formula  symmetry  case  method  remark  computed direct band gap [eV]  observed
cubic perovskite CsSrF₃  -  -  DFT (PBE)  -  6.292  -
ordered WS₀.₇₅Se₁.₂₅  P3m1, no. 156  (0001) plane strained biaxially by -3%  HSE06@PBE  -  2.044  -
In₂GaAlP₄  Pmm2, no. 25  -  r2SCAN0  -  2.943  -
ordered MoSe₁.₅Te₀.₅  P3m1, no. 156  -  GW (G0W0 from PBEsol)  -  1.390  MoSe1.5Te0.5 (alloy, P63/mmc): optical gap 1.42 eV (1 layer, photoluminescence peak)
NaScZn₄P₄  P2/m, no. 10  -  hybrid DFT (HSE06)  -  0.828  -
LaCl₃  Fm3̄m, no. 225  -  PBE+D3  -  2.473  LaCl3 (P63/m): band gap 7.0 eV
Pb₅CdTe₆  C2/m, no. 12  -  DFT (LDA)  -  0.828  -
Cs₃ZnCl₅  I4/mcm, no. 140  +1.5% axial strain in the [100] direction  HSE06@PBE  -  5.848  -
double perovskite MgBa₂TeO₆  -  -  hybrid DFT (HSE06)  -  3.526  -
ordered PbS₀.₅Se₀.₅  P4/mmm, no. 123  -  HSE06@PBE  -  0.701  PbS0.5Se0.5 (alloy, Fm-3m): band gap 0.33 eV (300 K)
Li₂CdSiS₄  I4̄, no. 82  -2% axial strain in the [001] direction  HSE06@PBE  -  4.329  unstrained Li2CdSiS4 (orthorhombic, Pmn21): band gap 3.76 eV
BaSrZr2O6  Pmm2  +1.5% biaxial strain in the (001) plane  HSEsol  -  4.920  -
BaFCl  P4/nmm  on the lattice of PbFCl  HSE06@PBE  -  6.491  -
TiSnSi₂O₈  P3, no. 143  3 GPa  GW (G0W0 from PBE)  -  6.388  -
ordered Ge₀.₅Si₂.₅N₄  F4̄3m, no. 216  -  DFT (r2SCAN)  -  4.136  -
TiO2  Pca21  on the lattice of HfO2  PBEsol0  -  4.194  unstrained TiO2 (anatase, I41/amd): smallest direct gap 3.98 eV (experiment quoted from earlier work)
ordered Ge₀.₅Si₀.₅N  P3m1, no. 156  -  DFT (r2SCAN)  -  1.714  -
Li₂CuSb  F4̄3m, no. 216  -  hybrid DFT (HSE06)  -  2.036  -
ordered WSe₀.₂₅S₁.₇₅  Cm, no. 8  (100) plane strained biaxially by -1%  GFN1-xTB (tight binding)  doubtful: it relaxed to a cell whose proportions differ from the given one's by over 8%  1.867  -
ordered GaP₀.₅As₀.₅  P3m1, no. 156  (0001) plane strained biaxially by +1.5%  WC+SOC  -  0.533  GaP0.5As0.5 (alloy, F-43m): smallest direct gap 2.04 eV (polycrystal, 1e+17 carriers per cm³, 300 K, electroreflectance)
Na₂TaNbO₆  P4/m, no. 83  (001) plane strained biaxially by +3%  HSE06@PBE  -  3.758  -
CaTiO₃  Cmcm, no. 63  -  TPSS  -  2.258  CaTiO3 (orthorhombic perovskite, Pnma): smallest direct gap 3.5 eV (Gamma-Gamma, approximate)
ScTaO₄  I4̄m2, no. 119  -  hybrid DFT (HSE06)  -  4.401  -
BaSrCaMgSn2O8  P3m1  -  HSE06@PBE  -  3.667  -
La₂YAlO₆  P4/mmm, no. 123  5 GPa  DFT (PBE)  -  1.824  -
ordered GaP₀.₂As₀.₈  R3m, no. 160  -  PBE0  -  2.116  GaP0.2As0.8 (alloy, F-43m): band gap 1.65 eV (300 K, direct, electroreflectance)
CdZn₂O₃  Cm, no. 8  +1.5% [100]/[010] shear strain  DFT (LDA)  -  0.154  -
Al₄TeSeS₂  P3m1, no. 156  lattice parameters set to Ga₄TeSeS₂ values  r2SCAN+D4  -  1.882  -
LiAuCl₂  R3̄m, no. 166  lattice parameters set to LiAgCl₂ values  HSE06+D4  -  2.952  -
geikielite (MgTiO₃)  -  -2% axial strain in the [112̄0] direction  DFT (PBEsol)  -  3.549  unstrained MgTiO3 (geikielite, R-3): band gap 3.7 eV
ordered Ge₀.₂₅Si₀.₇₅  Cmcm, no. 63  +4.5% axial strain along [001] at fixed cross-section  GFN1-xTB (tight binding)  -  0.243  -
Pb₂ZrTiO₆  Pmm2, no. 25  -  DFT (LDA)  -  2.138  -